DFT results

[LDA] quartz (SiO₂) (P3₂21), (0001)-oriented surface, 5.5 Å slab: calculated smallest direct gap = 3.756 eV; vs measured: bulk SiO2 (P42/mnm): optical gap 8.75 eV (single crystal, 290 K, optical absorption threshold)